DFT results

We ran PBE+D3(BJ) on GaInS<sub>2</sub> in P-6m2, no. 187 (external pressure of 1.5 GPa) and found that its lattice constant a is 3.695 Å, its lattice constant c is 15.48 Å, its density is 4.511 g/cm³, its mean distance to the nearest neighbour is 2.428 Å, its shortest distance from S to its first shell of neighbours is 2.367 Å and its longest distance from S to its first shell of neighbours is 2.489 Å.
When ZnHgAsBr in R3m, no. 160 is calculated with MACE-MPA-0 (machine-learned potential), the formation energy is -0.25 eV per atom.
We ran PBE on alpha-GaPO4 in P3121 (+2% biaxial strain in the (0001) plane) and found that its lattice constant a is 5.110 Å, its lattice constant c is 11.14 Å, its density is 3.257 g/cm³, its mean distance to the nearest neighbour is 1.596 Å, its shortest distance from Ga to its first shell of neighbours is 1.842 Å and its longest distance from Ga to its first shell of neighbours is 1.847 Å. As measured, unstrained GaPO4 (P3121) has a = 4.873, c = 11.032 Å (173 K, diffraction). As measured, unstrained GaPO4 (α-quartz homeotype, P3121) has a density of 3.57 g/cm³ (single crystal, 298 K).
When TiMg<sub>2</sub>SiO<sub>6</sub> in R-3, no. 148 (ordered R-3 structure with 100% unlike-atom pairs) is calculated with PBEsol, the volume is 9.5 Å³ per atom.
When In<sub>2</sub>S<sub>2</sub>Te in I4/mmm, no. 139 is calculated with PET-OMat-S (machine-learned potential) (remark: doubtful: it relaxed to a cell whose proportions differ from the given one's by over 8%), the elastic constant C11 is -22.60 GPa, the elastic constant C12 is 125.3 GPa, the elastic constant C13 is 50.37 GPa, the elastic constant C33 is 59.54 GPa and the elastic constant C44 is -16.77 GPa.
We ran PBEsol on InScN<sub>2</sub> in R-3m, no. 166 and found that its mean electronic relative permittivity is 9.351.
We ran LDA (VWN) on VTiGe<sub>2</sub> in Pmmm, no. 47 and found that its density of states within about 0.2 eV of the Fermi level is 0.730 states/eV per atom.
When NbZrF<sub>6</sub> in Fm-3m, no. 225 (ε<sub>biax</sub> = +1% in the (111) plane) is calculated with TPSS, the density of states within about 0.2 eV of the Fermi level is 1.089 states/eV per atom.
When HgCdK<sub>2</sub>I<sub>6</sub> in P4/mmm, no. 123 (external pressure of 4.5 GPa) is calculated with PBE, the density of states within about 0.2 eV of the Fermi level is 0.138 states/eV per atom.
When Al<sub>9</sub>CdCoMo in P-6m2, no. 187 is calculated with PET-OMat-S (machine-learned potential), the formation energy is -0.08 eV per atom.
When Sn<sub>5</sub>S<sub>7</sub>Se<sub>3</sub> in P3m1, no. 156 is calculated with BLYP, the mean electron effective mass is 0.37 electron masses.
We ran SCAN on Au3AsSe3 in R3c and found that its volume is 23.8 Å³ per atom.
When MgZn4SSe4 in Imm2 is calculated with PET-MAD-S 1.6+D3(BJ) (machine-learned potential), the shear modulus (Hill average) is 27.93 GPa and the Young's modulus (Hill average) is 72.98 GPa.
We ran PBE on double perovskite strontium magnesium tungstate in I4/m, no. 87 (uniaxially strained by +1.6% along [001]) (remark: doubtful) and found that its hole mass (harmonic mean over directions) is 2.029 m_e.
When Li<sub>6</sub>PAs in P-6m2, no. 187 (+4.5% (10-10) biaxial strain, out-of-plane dimension fixed) is calculated with PBE, the mean distance to the nearest neighbour is 2.573 Å, the shortest distance from As to its first shell of neighbours is 2.512 Å and the longest distance from As to its first shell of neighbours is 2.935 Å.
We ran PBE on GeSiO<sub>4</sub> in C2, no. 5 (+1.5% strain along the [100] axis, no transverse cell relaxation) and found that its energy relative to the unstrained cell is 0.578 meV/atom and its uniaxial stress, positive in tension is 1.022 GPa.